Formula  Symmetry  System  Method  Remark  Cell volume per atom [A^3/atom]  experimental value
CaCo2Si2  I4/mmm  -2.4% biaxial strain in the (001) plane  GGA-PBEsol  -  14  -
WMo  C2/m  -  r2SCAN meta-GGA  -  16  -
MgZn2WAs4  I-42m  -  r2SCAN meta-GGA  -  24  -
Ga$_{5}$AlAs$_{4}$N$_{2}$  P3m1  -  PET-OMAD-S (machine-learned potential)  -  19  -
AlPt$_{5}$P  P4/mmm  -  GGA-PBEsol  -  15  -
HgZn4SSe4  R3m  +0.5% biaxial strain in the (10-10) plane  CAM-B3LYP  -  24  -
Zn$_{6}$HfO$_{8}$  Fm$\bar{3}$m  -  MACE-MPA-0 (machine-learned potential)  -  11  -
Sr2FeTaO6  Fm-3m  -  GGA-PBEsol  not the ground state  12  Sr2FeTaO6 (P21/c): volume 12.57 Å³/atom (diffraction)
InGaZnO4  R3m  -2% uniaxial strain along [0001]  r2SCAN+D4  -  11  -
AgHg2InSe4  I-42m  -3% biaxial strain in the (001) plane  GGA-PBEsol  -  28  -
BiMoN$_{3}$  Cmcm  -1% (001) biaxial strain  GGA-PBEsol  -  14  -
β-MoB  Cmcm  +3.6% biaxial strain in the (100) plane  rev-vdW-DF2  -  11  unstrained MoB (I41/amd): volume 10.23 Å³/atom (diffraction)
BeZn$_{4}$Se$_{4}$Te  Cm  -  r2SCANh+SOC  -  23  -
Pt$_{2}$Cu$_{3}$Ni$_{3}$  Fmmm  -  HSE06 hybrid DFT  doubtful  13  -
In3GaAl2P2As4  P1  -  GGA-PBEsol  -  24  -
NbNi4  I4/m  -  GGA-PBEsol  -  12  -
Ca$_{2}$ZnNi$_{2}$  Immm  +0.8% (100) biaxial strain  r2SCAN meta-GGA  -  19  -
RbI  P63/mmc  -  PET-OMAD-S (machine-learned potential)  -  48  RbI (Fm-3m): volume 49.47 Å³/atom (diffraction)
MgWN$_{2}$  P6$_{3}$mc  -  r2SCAN+SOC  -  11  -
YbRu$_{2}$P$_{2}$  I4/mmm  -  HSE06 hybrid DFT  -  16  -
TiNbMoSi$_{5}$  P4/mmm  -  HSE06 hybrid DFT  -  14  -
ZrTiAs  I4/mmm  at 10 GPa  r2SCAN meta-GGA  -  17  -
RhSb  P6$_{3}$/mmc  -  HISS  -  19  RhSb (Pnma): volume 18.23 Å³/atom (diffraction)
SrPt2GaAl  I-4m2  -  HSE03  -  20  -